We ran PBEsol+D3(BJ) on zinc-blende Si0.5Ge0.5 [F-43m] (at 2 GPa) and found that its calculated energy band gap is 0.39 eV. When Si0.5Ge0.5 (alloy, amorphous) is measured, the optical gap is 1.43 eV (film, hydrogenated a-Si,Ge:H, about 50 at.% Ge, magnetron sputtered, Tauc plot). We ran HSE06@PBE on thenardite (Na2SO4) [Fddd] (+1.5% biaxial strain in the (001) plane) and found that its calculated direct band gap is 7.054 eV. We ran GFN1-xTB (tight binding) on rhombohedral ordered Ga2Sb0.5P2As0.5 [R3m] and found that its lowest zone-center optical phonon frequency (negative if imaginary) is -36.44 1/cm. When Ge2TeSe [Pmc21] (+1.2% biaxial strain in the (001) plane) is calculated with rVV10, the unit-cell parameter a is 4.184 Å, the lattice constant b is 4.600 Å, the lattice parameter c is 11.71 Å, the theoretical density is 5.186 g/cc, the ⟨dNN⟩ is 2.673 Å and the shortest Ge nearest-neighbour distance is 2.583 Å. We ran WC on trigonal AgCl2Na [P-3m1] (-1.5% biaxial strain in the (0001) plane) and found that its calculated energy band gap is 1.49 eV. When rutile hafnium oxide is calculated with PBEsol, the volume per atom is 12.5 Å3/atom. Experimentally, HfO2 (P21/c) has a volume of 11.53 Å³/atom (diffraction). We ran PBEsol on cubic N4VZr3 [Pm-3m] (+1% biaxial strain in the (001) plane, other dimensions held) and found that its net magnetization is 0.00 μB per atom. When Mg2ZnO3 [P-3m1] (+1% uniaxial strain along [0001]) is calculated with PBE, the lowest zone-center optical phonon frequency (negative if imaginary) is 126.0 1/cm, the ε∞ (isotropic average) is 3.754, the long-wavelength refractive index n∞ averaged over polarisation directions is 1.938 and the refractive index difference ne − no is -0.013. We ran EAM (force field) on tetragonal Al2Cu [I4/mmm] (at 12 GPa) and found that its lowest zone-center optical phonon frequency (negative if imaginary) is 215.0 1/cm. We ran PET-MAD-S 1.6+D3(BJ) (machine-learned potential) on monoclinic Al2As3BiGa2 [Pm] (+1% uniaxial strain along [100]) and found that its volume per atom is 24.8 Å3/atom. We ran PBE+D3(BJ) on InGaSSe [P-6m2] and found that its electron band mass is 0.13 m0. When monoclinic GePdPtSi [Pm] is calculated with AM05, the density of electronic states g(E) within roughly 0.2 eV on either side of the Fermi level is 0.262 states/eV per atom. We ran r2SCAN on Mg3Zn5Te8 [Pm] and found that its directionally averaged hole effective mass (harmonic mean) is 0.369 m0. When L12 TaIr3 [Pm-3m] is calculated with WC, the density of electronic states g(E) within roughly 0.2 eV on either side of the Fermi level is 0.377 states/eV per atom and the mean magnitude of the group velocity on the Fermi surface is 5.911 10⁵ m/s. When tetragonal Al5Cu3Mn3Zn [P4mm] (-0.8% uniaxial strain along [100]) is calculated with PBEsol, the volume per atom is 12.7 Å3/atom. We ran MACE-MPA-0 (machine-learned potential) on trigonal AsBrZn2 [P3m1] and found that its volume per atom is 28.1 Å3/atom. When hexagonal Cl2MoP2Ta [P-6m2] is calculated with PBE+D3(BJ), the volume per atom is 17.3 Å3/atom. We ran TPSS on MgCdZn2O4 [P3m1] and found that its directionally averaged hole effective mass (harmonic mean) is 0.531 m0. When Y2TaNbO8 [C2] (+2.4% biaxial strain in the (010) plane, other dimensions held) is calculated with PBEsol, the ⟨dNN⟩ is 1.975 Å, the shortest Y nearest-neighbour distance is 2.338 Å and the maximum first-shell bond length around yttrium is 2.447 Å. When rhombohedral Co3Ga2Mn3 [R-3m] (-1.2% biaxial strain in the (0001) plane) is calculated with PBE (remark: doubtful), the perpendicular strain ε⊥ along the (0001) normal is 0.635 %. When orthorhombic HfS4Sn [Imma] is calculated with SCAN, the directionally averaged hole effective mass (harmonic mean) is 0.736 m0. We ran EAM (force field) on monoclinic CoNi2Pt3 [C2/m] and found that its lowest zone-center optical phonon frequency (negative if imaginary) is 83.98 1/cm. We ran PET-OMat-S+D3(BJ) (machine-learned potential) on ScSb3Se2Te4 [Pm] (remark: without LO-TO splitting) and found that its top zone-centre optical mode is 222 1/cm. We ran PET-OMAD-S (machine-learned potential) on orthorhombic Ru2Si3WZr3 [Amm2] (+1.5% biaxial strain in the (001) plane) and found that its volume per atom is 16.1 Å3/atom.